First-principles data

As measured, SrIn2O4 (orthorhombic, Pnma) has a band gap of 3.67 eV (powder, diffuse reflectance). Within DFT-HSE06, SrIn2O4 (Fd-3m) is found to have a calculated electronic band gap of 3.3 eV.

Within DFT-r2SCAN, Zn2GaO2N (Cmc21) is found to have a calculated electronic band gap of 1.6 eV.

Within DFT-r2SCAN, Zr8N5 (R-3m) is found to have a calculated electronic band gap of 0.0 eV.

Cs8Mg3Sn(SeO4)8·24H2O (P-1) was studied in DFT-r2SCAN, where its calculated electronic band gap equals 3.5 eV.

Zn24Ga24AsO24N23 (Cm) was studied in DFT-HSE06, where its calculated electronic band gap equals 1.2 eV.

Within r²SCAN+rVV10, L21 Ru2FeSi is found to have a calculated electronic band gap of 0.0 eV.

Ag2MgGeO4 (Pc) was studied in G0W0 with spin-orbit coupling, where its calculated electronic band gap equals 2.5 eV.

Measurements on BeTe (F-43m) find a band gap of 2.7 eV (zincblende). zinc blende BeTe was studied in DFT-HSE06, where its calculated electronic band gap equals 2.7 eV.

Lu2MgS4 (Pnma) (start: r²SCAN) was studied in GW (G₀W₀@r²SCAN), where its calculated electronic band gap equals 3.4 eV.

Within G0W0 with spin-orbit coupling, Sc2GeTe4 (C2/m) is found to have a calculated electronic band gap of 0.9 eV.

Within DFT-HSE06, Sm2GeO2(BO3)2 (C2/c) (remark: 4f levels left out) is found to have a calculated electronic band gap of 6.1 eV.

Within r²SCANh, Ca8Zn7SnO16 (P1) (no spin) is found to have a calculated electronic band gap of 1.9 eV.

HfZrS6 (Pm) was studied in DFT-HSE06, where its calculated electronic band gap equals 1.9 eV.

BaPt2SnSb (P21/m) was studied in DFT-r2SCAN, where its calculated electronic band gap equals 0.0 eV.

1T-Li2NiO2 was studied in r²SCANh, where its calculated electronic band gap equals 4.6 eV.

Within G0W0 with spin-orbit coupling, Mg2GaSbN4 (Pc) is found to have a calculated electronic band gap of 3.3 eV.

Experimentally, BaIn2Se4 (Fddd) has a band gap of 2.62 eV (single crystal, 11 K, optical energy gap). BaIn2Se4 (Fddd) was studied in DFT-HSE06, where its calculated electronic band gap equals 2.7 eV.

SrAu2In2 (Pnma) was studied in r²SCANh, where its calculated electronic band gap equals 0.0 eV.

Within DD-r²SCANH with spin-orbit coupling, SrCaSi (Pnma) is found to have a calculated electronic band gap of 1.0 eV.

Within r²SCAN+rVV10, HfBi (P4/nmm) is found to have a calculated electronic band gap of 0.0 eV.

Within DD-RSH-CAM, Al2(CN2)3 (R-3c) is found to have a calculated electronic band gap of 5.5 eV.

Within DFT-HSE06, LiBeAs (P4/nmm) is found to have a calculated electronic band gap of 1.6 eV.

Ga4TeSe3 (P63mc) was studied in G0W0 with spin-orbit coupling, where its calculated electronic band gap equals 1.5 eV.

Within DFT-HSE06, Y2P4O13 (C2221) is found to have a calculated electronic band gap of 7.7 eV.

Within DFT-r2SCAN, LaTh3S4 (C2/m) is found to have a calculated electronic band gap of 0.0 eV.

Ag2ZnIn2S5 (Cm) was studied in DFT-r2SCAN, where its calculated electronic band gap equals 0.6 eV.

Within DFT-HSE06, Na2HgSnTe4 (I-4) is found to have a calculated electronic band gap of 1.6 eV.

Ba24CoSn7O40 (I-4) was studied in DFT-HSE06, where its calculated electronic band gap equals 2.2 eV.

TaMo6 (I4/mmm) was studied in DFT-r2SCAN, where its calculated electronic band gap equals 0.0 eV.

CdInAsS (R3m) was studied in DFT-HSE06, where its calculated electronic band gap equals 0.9 eV.

Within DFT-r2SCAN, MgCoAl4 (Pmma) is found to have a calculated electronic band gap of 0.0 eV.

Within r²SCAN+rVV10, vacancy-ordered double perovskite Cs2HfI6 is found to have a calculated electronic band gap of 2.4 eV.